{"compound": "downeyite (SeO2)", "method": "r²SCAN+rVV10", "E_form [eV/atom]": -0.8, "lab value": "formation enthalpy -225.35 kJ/mol (298 K)"}
{"compound": "monoclinic Fe5Ge", "space_group": "C2/m, no. 12", "method": "r2SCAN", "max. atomic moment [Bohr magnetons]": 2.73, "net magnetization [T]": 2.07, "unsigned degree of spin polarisation at E_F [%]": 23, "ferromagnetic stabilization energy relative to the lowest competing magnetic order [meV per magnetic atom]": 130}
{"compound": "Co3Be5", "space_group": "Cmmm", "system": "(310) surface, no spin", "method": "r2SCAN", "surface energy [J/m²]": 3.0}
{"compound": "monoclinic CdZn2S3", "space_group": "Cc, no. 9", "method": "a fit to the RPA's screening (on r²SCAN's bands)", "range-separation parameter μ [Å⁻¹]": 1.26}
{"compound": "orthorhombic WFeB", "space_group": "Pnma, no. 62", "method": "r2SCAN", "max. atomic moment [Bohr magnetons]": 1.99, "net magnetization [T]": 0.00, "unsigned degree of spin polarisation at E_F [%]": 0.00, "ferromagnetic stabilization energy relative to the lowest competing magnetic order [meV per magnetic atom]": -64, "lab value": "ordered moment 0.8 μB (for Fe, 8 K, neutron powder diffraction)"}
{"compound": "orthorhombic InS", "space_group": "Pnnm, no. 58", "method": "r2SCAN", "mean atomic volume [Å³ per atom]": 25, "lab value": "volume 23.29 Å³/atom (diffraction)"}
{"compound": "GaTi4N3", "space_group": "P63/mmc", "system": "(10-10) surface", "method": "r2SCAN", "remark": "on (10−10), next to Ga and Ti", "r2SCAN dissociative adsorption energy of H2 (adjacent fragments) [eV]": -1.16}
{"compound": "cubic Sr16Co7ScNb8O48", "space_group": "Fm-3m, no. 225", "method": "r²SCAN+U", "D_calc [g/cm^3]": 5.87, "formation energy with respect to competing phases [meV/atom]": 7}
{"compound": "triclinic Fe7Ti3O15", "space_group": "P-1, no. 2", "system": "neutral vacancy on the Ti sublattice", "method": "r²SCAN+U", "vacancy-induced Δμ_tot [Bohr magnetons]": -2}
{"compound": "orthorhombic Hf3GaC (010)", "space_group": "Cmcm, no. 63", "method": "r2SCAN", "DFT-r2SCAN adsorption energy of atomic fluorine [eV]": -2.875}
{"compound": "Hg3ZnS4", "space_group": "P-43m", "method": "r2SCAN", "r2SCAN high-frequency relative permittivity": 8.70}
{"compound": "orthorhombic V72CuGe23N24", "space_group": "Fmm2, no. 42", "method": "r2SCAN", "remark": "the magnetic order is undecided", "max. atomic moment [Bohr magnetons]": 0.65, "net magnetization [T]": 0.01, "unsigned degree of spin polarisation at E_F [%]": 1}
{"compound": "byströmite (MgSb2O6)", "system": "gap: G0W0, wavelength: 589, thickness: 500", "method": "r2SCAN", "calculated Kane energy E_P of the lowest direct interband transition [eV]": 0.00}
{"compound": "T2-MgAl2C2", "method": "evGW0", "calculated energy band gap [eV]": 2.9}
{"compound": "tetragonal LaScSi", "space_group": "I4/mmm, no. 139", "method": "PBEsol", "bulk modulus [GPa]": 64}
{"compound": "hexagonal Hf3Al", "space_group": "P6_3/mmc, no. 194", "method": "r²SCAN+rVV10", "E_form [eV/atom]": -0.2}
{"compound": "CuMgV2O7", "space_group": "Cc", "method": "r2SCAN", "E_form [eV/atom]": -2.3}
{"compound": "Ca(SH)I", "space_group": "P63mc", "method": "HSE06", "calculated min. direct gap [eV]": 5.10}
{"compound": "orthorhombic Pb2TiO4", "space_group": "Pmn2_1, no. 31", "system": "no spin", "method": "r²SCANh", "calculated energy band gap [eV]": 3.7}
{"compound": "trigonal Al2WO6", "space_group": "P-31m, no. 162", "method": "r²SCAN+U", "bulk modulus [GPa]": 271}
{"compound": "monoclinic Cu5Zn4Te3O18", "space_group": "C2/c, no. 15", "method": "r2SCAN", "remark": "the magnetic order is undecided", "max. atomic moment [Bohr magnetons]": 0.69, "net magnetization [T]": 0.00, "ferromagnetic stabilization energy relative to the lowest competing magnetic order [meV per magnetic atom]": -3}
{"compound": "monoclinic Li2SnSe3 (110)", "space_group": "Cc, no. 9", "method": "r²SCAN+rVV10", "surface energy [J/m²]": 0.4}
{"compound": "tetragonal Pt7InGe2", "space_group": "I4/mmm, no. 139", "method": "r2SCAN", "mean atomic volume [Å³ per atom]": 16}
{"compound": "FeAl5", "space_group": "I4/mcm", "system": "(100) surface", "method": "r2SCAN", "surface energy [J/m²]": 1.5}
{"compound": "rhombohedral Ca12Bi7Ge12SbO48", "space_group": "R-3, no. 148", "method": "r²SCAN, without spin-orbit coupling, over all directions", "CBM effective mass [m0]": 1.29}
{"compound": "monoclinic Zn16Ti7SnO32", "space_group": "C2/m, no. 12", "method": "r²SCANh", "calculated energy band gap [eV]": 2.9}
{"compound": "rhombohedral Ac2CI2", "space_group": "R-3m, no. 166", "system": "no spin", "method": "r²SCAN+rVV10", "E_form [eV/atom]": -1.0}
{"compound": "orthorhombic MgSiAsP", "space_group": "I2_12_12_1, no. 24", "system": "interstitial Ag", "method": "the study of a defect (r²SCAN, against HSE06's band edges)", "formation energy of the defect with the Fermi level at mid-gap, under growth conditions that favour it [eV]": 1.54, "midgap interstitial formation energy E_form relative to the elemental phase [eV]": 1.54}
{"compound": "Er3NiCu2Al3", "space_group": "P-62m", "method": "r2SCAN", "RMS Fermi velocity v_F,rms [10⁵ m/s]": 4.17}
{"compound": "monoclinic Pd13Ga5", "space_group": "C2/m, no. 12", "method": "r2SCAN", "mean atomic volume [Å³ per atom]": 15}
{"compound": "monoclinic Zr2NiP (012)", "space_group": "P2_1/m, no. 11", "system": "no spin", "method": "r2SCAN", "surface energy [J/m²]": 1.7}
{"compound": "o-Zr3N4", "system": "interstitial P", "method": "r2SCAN", "remark": "may include the filling of a band", "E_bind (single P interstitial) [eV]": -3.04}